{"compound": "CuAlS2", "space_group": "Fdd2", "method": "HSEsol", "median optical transition energy [eV]": 7.788}
{"compound": "Ta4Re", "space_group": "I4/m", "method": "PET-OMat-S (machine-learned potential)", "incompressibility [GPa]": 215}
{"compound": "MoAl5", "space_group": "R32", "method": "HSEsol", "cell volume per atom [Å³ per atom]": 15.0, "experiment": "MoAl5 (R-3c): volume = 15.47 Å³/atom (diffraction)"}
{"compound": "Pt7Ni", "space_group": "Fm-3m", "method": "MACE-MPA-0 (machine-learned potential)", "formation energy [eV/atom]": -0.03}